Ba₂Sr₃Ag₂ [C2/m] | r²SCAN | total magnetic moment per atom: 0.07 Bohr magnetons per atom
Fe₂CoNi₅ [Pbam] | r²SCAN | total magnetic moment per atom: 1.41 Bohr magnetons per atom
UCr₂Al₂₀ [Fd3̄m] | r²SCAN | total magnetic moment per atom: 0.25 Bohr magnetons per atom
BiCdIrO₆ [P3̄1c] | r²SCAN | total magnetic moment per atom: 0.00 Bohr magnetons per atom
Sc₃ZnC [Pm3̄m] | r²SCAN | total magnetic moment per atom: 0.18 Bohr magnetons per atom
Y₅Al₂Te [I4/mcm] | r²SCAN | total magnetic moment per atom: 0.37 Bohr magnetons per atom
Ni15ZnSi4 [P4/mmm] | r²SCAN | total magnetic moment per atom: 0.13 Bohr magnetons per atom
KNaRuF₆ [P3̄1c] | r²SCAN | total magnetic moment per atom: 0.22 Bohr magnetons per atom
TiNbO₄ [P2₁/c] | r2SCAN+U | total magnetic moment per atom: 0.00 Bohr magnetons per atom
Cs₂NbI₅Br [I4mm] | r2SCAN+rVV10 | total magnetic moment per atom: 0.00 Bohr magnetons per atom
Sc₂NbCo₉ [R3̄m] | r²SCAN | total magnetic moment per atom: 1.01 Bohr magnetons per atom
Rb2PuI4Br2 [C2/m] | r2SCAN+U | total magnetic moment per atom: 0.00 Bohr magnetons per atom
CsYMnSe₃ [Cmcm] | r2SCAN+rVV10 | total magnetic moment per atom: 0.00 Bohr magnetons per atom
LaHfNi₁₀ [Pmmm] | r²SCAN | total magnetic moment per atom: 0.27 Bohr magnetons per atom
U₃Fe₄Ge₄ [Immm] | r²SCAN | total magnetic moment per atom: 0.21 Bohr magnetons per atom
Sc5FeCu4 [P4/mmm] | r²SCAN | total magnetic moment per atom: 0.13 Bohr magnetons per atom
TiMn₅Co₆ [Immm] | r²SCAN | total magnetic moment per atom: 1.78 Bohr magnetons per atom
Ti₆InGa₂ [P4₂/mnm] | r²SCAN | total magnetic moment per atom: 0.00 Bohr magnetons per atom
Cs₂Co₃CrF₁₂ [R3̄m] | r2SCAN+U | total magnetic moment per atom: 0.39 Bohr magnetons per atom
Ca₂PdNbO₆ [P2₁/m] | r²SCAN | total magnetic moment per atom: 0.00 Bohr magnetons per atom
Ba₂YbReO₆ [Fm3̄m] | r²SCAN | total magnetic moment per atom: 0.00 Bohr magnetons per atom
Ag₂PbOsCl₈ [P2/m] | r2SCAN+rVV10 | total magnetic moment per atom: 0.00 Bohr magnetons per atom
Sr₃MgTc₂O₉ [P3̄m1] | r²SCAN | total magnetic moment per atom: 0.00 Bohr magnetons per atom
Sr₃Mn₂GaO₉ [P3̄m1] | r2SCAN+U | total magnetic moment per atom: 0.47 Bohr magnetons per atom
V₄AuC₂As [P6̄m2] | r²SCAN | total magnetic moment per atom: 0.08 Bohr magnetons per atom
NiPdPtZn [I4̄m2] | r²SCAN | total magnetic moment per atom: 0.33 Bohr magnetons per atom
FeNb₂Se₄ [C2/m] | r²SCAN | total magnetic moment per atom: 0.00 Bohr magnetons per atom
Cr₂Pd₉Zn [P4/mmm] | r²SCAN | total magnetic moment per atom: 0.00 Bohr magnetons per atom
MnFe₄B₂P [I4/mcm] | r²SCAN | total magnetic moment per atom: 1.40 Bohr magnetons per atom; vs experiment: MnFe4B2P (alloy, tetragonal Cr5B3 type, I4/mcm): saturation moment per atom 0.9387 μB (5 K, SQUID magnetometry)
ordered Cs₀.₅Li₀.₅GdO₂ [Cmcm] | r²SCAN | total magnetic moment per atom: 0.00 Bohr magnetons per atom
C6H10Cl4CuN8 [P21/c] | r2SCAN+rVV10 | total magnetic moment per atom: 0.03 Bohr magnetons per atom
HfFeSi [Pnma] | r²SCAN | total magnetic moment per atom: 0.67 Bohr magnetons per atom